[r2SCAN+D3(BJ)] C4H12AgN2O6 in #15 (remark: without LO-TO splitting): top zone-centre optical mode = 3487 cm^-1
[DFT-PBEsol] Li1 Rh1 Tl1 V1 in #216, keeping the LiTaRhTl lattice: c44 = 28.52 GPa, Voigt-Reuss-Hill Poisson ratio ν_VRH = 0.390, longitudinal wave velocity of the polycrystalline aggregate = 3.830 km/s, shear sound speed (polycrystalline) = 1.625 km/s, Debye temperature from elastic wave velocities = 218.2 K
[DFT-PBEsol] Bi1 Se1 Te1 Tl1 in #187 (remark: without LO-TO splitting): top zone-centre optical mode = 150 cm^-1
[DFT-PBEsol] Br1 Cl6 K1 in #12, +4.5% [100]/[010] shear strain (remark: doubtful: it relaxed to a cell whose proportions differ from the given one's by over 8%): calculated band gap = 1.8 eV
[DD-r2SCANH] C27H22N2O in #2, P = 3 GPa: calculated band gap = 3.2 eV
[MACE-MPA-0 (machine-learned potential)] plutonium(III) oxysulfide (Pu2O2S) in #164, [0001] axis strained by +2.4%, remaining dimensions unchanged: strain-induced change in total energy = 6.162 meV per atom, applied uniaxial stress (σ > 0 for tension) = 4.714 GPa
[CHGNet 0.3.0 (machine-learned potential)] Mn1 S2 Te1 in #166, +1% equibiaxial strain in (0001): strain-induced change in total energy = 1.161 meV per atom, half-trace of the in-plane stress tensor (compression negative) = 1.010 GPa
[DFT-PBEsol] Al6 Cu3 Pt1 Ru2 in #123 (remark: without LO-TO splitting): top zone-centre optical mode = 409 cm^-1
[MACE-MPA-0 (machine-learned potential)] Cu4 Ga1 In1 Mn1 Zn1 in #123 (remark: doubtful: it relaxed to a cell whose proportions differ from the given one's by over 8%): average volume per atom = 14 A^3/atom
[r2SCAN+SOC] Ag2 Al1 Hg1 Sc4 in #166: density of states N(E) averaged over approximately E_F ± 0.2 eV = 0.704 states/eV per atom
[hybrid DFT (HSE06)] Lu3 Si1 in #221: calculated band gap = 0.0 eV
[hybrid DFT (HSE06)] CuPN2 in I-42d, -2.4% uniaxial strain along [001]: a-axis length = 4.526 Å, c = 7.439 Å, mass density = 5.341 g/cm³, mean nearest-neighbor separation = 1.756 Å, shortest N–neighbor distance in the first coordination shell = 1.633 Å, maximum first-shell N–neighbour separation r_max = 1.633 Å [observed: unstrained CuPN2 (I-42d): a = 4.503, c = 7.616 Å (powder X-ray diffraction)]
[DFT (LDA)] Fe3 Pt1 in #10: average volume per atom = 12 A^3/atom [observed: Fe3 Pt1 (Pm-3m): volume 12.97 Å³/atom (diffraction)]
[DFT-PBEsol] Pd6 Pt1 in #12, keeping the Rh6Pt lattice: Debye temperature from elastic wave velocities = 322.9 K
[SCAN] Ge1 Pd1 S3 in #12: median of the optical transition energies = 4.711 eV
[SevenNet-0 (machine-learned potential)] Au2 Ce1 Si2 in #139: average volume per atom = 19 A^3/atom [observed: volume 19.16 Å³/atom (diffraction)]
[MACE-MPA-0 (machine-learned potential)] zinc zirconate (ZnZrO3) in #62: ΔE_f = -2.6 eV/atom
[HSE06+BSE] post-perovskite magnesium metagermanate in #63, P = 8 GPa: n(589 nm) with excitonic effects = 1.983 [observed: MgGeO3 (phase not stated) at ambient pressure: refractive index 1.741 (at 589 nm, least principal value)]
[rMS-RPBEl] Ba2 O1 Sn2 Y2 in #139: average volume per atom = 31 A^3/atom
[DFT-PBEsol] Ta5 Ti2 W1 in #115: lowest zone-centre optic mode frequency (negative when imaginary) = 61.05 cm^-1
[EAM (force field)] TiPd in P4/nmm: Voigt–Reuss–Hill shear modulus = 28.38 GPa, Hill-averaged Young's modulus = 79.59 GPa, c11 = 140.0 GPa, c12 = 136.4 GPa, c13 = 131.4 GPa, c33 = 144.3 GPa
[PET-OMAD-S (machine-learned potential)] Mo1 Ta4 Te10 in #160 (remark: doubtful: it includes the strain energy of another functional's geometry): ΔE_f = -0.3 eV/atom
[AM05] Ag4 Ge1 S8 Ti1 Zn2 in #5 (remark: doubtful: it includes the strain energy of another functional's geometry): ΔE_f = -0.5 eV/atom
[SCAN+rVV10] Al1 Cu1 Fe1 in #129, moments alternating up-down-up-down: magnetic moment per atom = 0.0 μB/atom
[DFT-PBEsol] Al1 La2 Lu1 O6 in #87: effective mass of electrons = 0.74 mₑ
[PBEsol+SOC] BaLaMn2S5 in P4/mmm, at 2 GPa: magnetic moment per atom = 0.9 μB/atom
[DFT (r2SCAN)] Ag1 Cu3 Mo2 Nb2 in #99: mass density = 9.208 g/cm³, mean nearest-neighbor separation = 2.646 Å, a-axis length = 3.270 Å, c = 11.40 Å, average Nb-site bond length (first coordination sphere) = 2.858 Å
[WC] CsRbK2Cl4 in P2/m: calculated E_g (direct) = 4.984 eV
[r2SCAN+D3(BJ)] C6H6N4O2 in #2, -1.5% equibiaxial strain in (001): average volume per atom = 9 A^3/atom [observed: unstrained C6H6N4O2 (P-1): volume 9.31 Å³/atom (153 K, diffraction)]
[DFT-PBEsol] Sr2AlTaO6 in P4/mmm, started as P4/mmm (form 2): average volume per atom = 12 A^3/atom
[hybrid DFT (HSE06)] Mn1 O8 Ta3 in #8 (remark: not the ground state): calculated band gap = 0.0 eV
[DFT (r2SCAN)] Ag2 Al5 Ti1 in #139: density of states N(E) averaged over approximately E_F ± 0.2 eV = 0.240 states/eV per atom, Voigt–Reuss–Hill shear modulus = 64.17 GPa, Hill-averaged Young's modulus = 160.6 GPa, c11 = 192.6 GPa, c12 = 76.30 GPa, c13 = 75.93 GPa